First-principles data

## Al6TiW [C2/m], uniaxial [010] strain of +3%
DFT (r2SCAN) results
volume: 15.3 Å³ per atom

## FeNi [P4/nmm], -1% (110) biaxial strain
DFT-PBE results
volume: 11.3 Å³ per atom
observed: unstrained FeNi (P4/mmm): volume = 11.49 Å³/atom (diffraction)

## Cs2CuF6 [Fm-3m], uniaxial [111] strain of -1%
MACE-MPA-0 (machine-learned potential) results
volume: 23.0 Å³ per atom
observed: unstrained Cs2CuF6 (Fm-3m): volume = 19.41 Å³/atom (diffraction)

## dhcp Co
PET-OMat-S (machine-learned potential) results
volume: 10.8 Å³ per atom
observed: Co (Fm-3m): volume = 11.13 Å³/atom (diffraction)